Q: What does r2SCAN meta-GGA give for Cs4CdPb3Br12 [Im-3m] (+1.2% biaxial strain in the (001) plane)?
A: The cell volume per atom is 40.6 Å³/atom.

Task: estimate the DFT-LDA result for Sn4Hf3GeN8 [No. 6].
Answer: cell volume per atom 15.5 Å³/atom

Q: What does GGA-PBE give for NaBiS2 [No. 166]?
A: The cell volume per atom is 24.4 Å³/atom.

Experimentally, unstrained AgSbS2 (C2/c) has a volume of 23.17 Å³/atom (diffraction).
Task: estimate the GGA-PBE result for monoclinic AgSbS2 [No. 15] (-0.75% strain applied along the [001] axis).
Answer: cell volume per atom 24.6 Å³/atom

Measurements on unstrained SrAg2Si2 (I4/mmm) find a volume of 20.11 Å³/atom (diffraction).
Task: estimate the PET-MAD-S 1.6 (machine-learned potential) result for SrAg2Si2 [No. 139] (under biaxial strain of +3% in the (001) plane).
Answer: cell volume per atom 20.9 Å³/atom

Q: What does r2SCAN meta-GGA give for In3GaN4 [Pm] (+1% uniaxial strain along [010])?
A: The cell volume per atom is 14.5 Å³/atom.

When FePt (P4/mmm) is measured, the volume is 13.70 Å³/atom (diffraction).
Task: estimate the GGA-PBEsol result for FePt [Pm-3m] (remark: not the ground state).
Answer: cell volume per atom 13.7 Å³/atom

Experimentally, unstrained Cu2ZnSnS4 (I-4) has a volume of 20.02 Å³/atom (293 K, diffraction).
Q: What does GGA-PBE give for Cu2ZnSnS4 [No. 82] (+1% strain applied along the [001] axis)?
A: The cell volume per atom is 20.7 Å³/atom.

Task: estimate the r2SCAN meta-GGA result for YZr3 [No. 221].
Answer: cell volume per atom 25.1 Å³/atom

Experiment gives InCuO2 (R-3m) a volume of 13.60 Å³/atom (diffraction).
Q: What does MACE-MPA-0 (machine-learned potential) give for delafossite InCuO2?
A: The cell volume per atom is 14.4 Å³/atom.

Q: What does PET-OMat-S+D3(BJ) (machine-learned potential) give for Sn4S3Se5 [No. 8] (Cm site ordering, fraction of unlike pairs = 50%)?
A: The cell volume per atom is 24.7 Å³/atom.

Q: What does r2SCAN meta-GGA give for AlNbO4 [No. 65] (under biaxial strain of +2.4% in the (010) plane)?
A: The cell volume per atom is 10.6 Å³/atom.

Q: What does GGA-PBEsol give for In2GaAlAs4 [P3m1]?
A: The cell volume per atom is 25.4 Å³/atom.

Task: estimate the GGA-PBEsol result for FePtNi6 [No. 123] (+3% strain applied along the [100] axis).
Answer: cell volume per atom 11.2 Å³/atom

Task: estimate the r2SCAN meta-GGA result for ZrMoN2 [R-3m] (at 10 GPa).
Answer: cell volume per atom 10.7 Å³/atom

Q: What does PET-OMAD-S (machine-learned potential) give for GaAlNAs [No. 160]?
A: The cell volume per atom is 16.5 Å³/atom.

Q: What does DFT-LDA give for Al5InSb6 [No. 157] (under biaxial strain of +2% in the (0001) plane)?
A: The cell volume per atom is 30.4 Å³/atom.

Task: estimate the r2SCAN meta-GGA result for CsNaI2 [No. 164].
Answer: cell volume per atom 44.8 Å³/atom

Experiment gives AgIn2 (I4/mcm) a volume of 22.17 Å³/atom (diffraction).
Task: estimate the SevenNet-0 (machine-learned potential) result for AgIn2 [No. 139].
Answer: cell volume per atom 23.1 Å³/atom

Task: estimate the GGA-PBEsol result for MnCuB8 [C2/m] (at 6 GPa).
Answer: cell volume per atom 7.5 Å³/atom

Q: What does GGA-PBE give for LiCo6P4 [P-6m2]?
A: The cell volume per atom is 11.2 Å³/atom.

Q: What does GGA-PBEsol give for Ti4SiGe3 [Cm]?
A: The cell volume per atom is 16.7 Å³/atom.

Q: What does GGA-PBE give for InVCSn [No. 156] (under 1.5 GPa pressure)?
A: The cell volume per atom is 19.5 Å³/atom.

Q: What does GFN1-xTB (tight binding) give for GeSi5N8 [No. 166] (under 1.5 GPa pressure)?
A: The cell volume per atom is 9.1 Å³/atom.